crystal & space group & case & theory & remark & volume [Å³ per atom] & experiment \\
\hline
silver tetrachloroaluminate & I$\bar{4}$ & - & HSE06 & - & 32 & - \\
NiIrFeV & P$\bar{1}$ & - & PBEsol & doubtful & 12 & - \\
AlSc$_5$YN$_7$ & R3m & -3% uniaxial strain along [1-100] & MACE-MPA-0 (machine-learned potential) & - & 11 & - \\
Hf2ZrS6 & P-31m & - & LDA & - & 20 & - \\
YLiSeTe & P3m1 & - & PBEsol & - & 27 & - \\
ordered Hf$_{0.5}$Zr$_{0.5}$B$_2$ & Pmmm & - & LDA & - & 10 & - \\
NbAlPb$_2$O$_6$ & Fm$\bar{3}$m & - & PBEsol & - & 12 & - \\
CuAuSrSi$_2$ & I$\bar{4}$m2 & +0.8% uniaxial strain along [001] & optB88-vdW & - & 19 & - \\
GaCdCuS$_3$ & Cm & -3% biaxial strain in the (001) plane & PBEsol & - & 20 & - \\
diyttrium carbide electride & R$\bar{3}$m & - & optPBE-vdW & - & 23 & volume = 22.71 Å³/atom (diffraction) \\
tetragonal perovskite strontium hafnate & - & +4.5% biaxial strain in the (100) plane & PBEsol & - & 14 & - \\
I$_8$BrCl$_3$ & P1 & - & rVV10 & - & 38 & - \\